* Si4GeSn3 [Cm], -4.5% biaxial strain in the (001) plane: DFT (r2SCAN) V/N 24.2 Å³/atom
* KRbFBr [Pmmm], at 2 GPa: DFT (LDA) V/N 23.2 Å³/atom
* CsTlF2 [P4/mmm, no. 123]: DFT (LDA) V/N 22.1 Å³/atom
* Sr4RhNbO8 [C2/m, no. 12]: DFT (PBEsol) V/N 13.9 Å³/atom
* HfW2VN2 [P4mm], at 6 GPa: DFT (LDA) V/N 11.5 Å³/atom
* B2 RuAl, P = 6 GPa: PET-MAD-S 1.6 (machine-learned potential) V/N 12.9 Å³/atom [measured: RuAl (Pm-3m) at ambient pressure: volume = 13.39 Å³/atom (diffraction)]
* NbWSi2 [Pmmm, no. 47], P = 3 GPa: SCAN V/N 14.7 Å³/atom
* Fe6SnGe2Si3 [P3m1, no. 156], +1.2% uniaxial deformation along [0001]: SevenNet-0 (machine-learned potential) V/N 14.1 Å³/atom
* ZnGeN2 [P-6m2, no. 187]: DFT (LDA) (remark: doubtful: it relaxed to a cell whose proportions differ from the given one's by over 8%) V/N 11.8 Å³/atom [measured: ZnGeN2 (Pna21): volume = 11.40 Å³/atom (diffraction)]
* RuTi2 [Fm-3m, no. 225]: DFT (PBEsol) V/N 17.4 Å³/atom
* ordered Sc0.5Al0.5N [R3m, no. 160], (10-10) biaxial strain, ε = -0.75%: DFT (PBEsol) V/N 12.2 Å³/atom
* LiGaS2 [Fdd2, no. 43]: PET-OMat-S+D3(BJ) (machine-learned potential) V/N 19.5 Å³/atom [measured: LiGaS2 (Pna21): volume = 19.90 Å³/atom (diffraction)]
* Au3Ag4In5 [Cm], -2.25% biaxial strain in the (010) plane: optB88-vdW V/N 20.6 Å³/atom
* HfZr2TiO8 [P2, no. 3], 75% unlike-species pairs, P2 ordering: PBEsol+U V/N 13.5 Å³/atom
* Ta3MoO6 [R3, no. 146], -0.5% uniaxial deformation along [0001]: DFT (PBEsol) V/N 11.1 Å³/atom
* ordered Hf0.25Ti0.75O2 [Cm, no. 8]: PET-OMAD-S (machine-learned potential) V/N 12.4 Å³/atom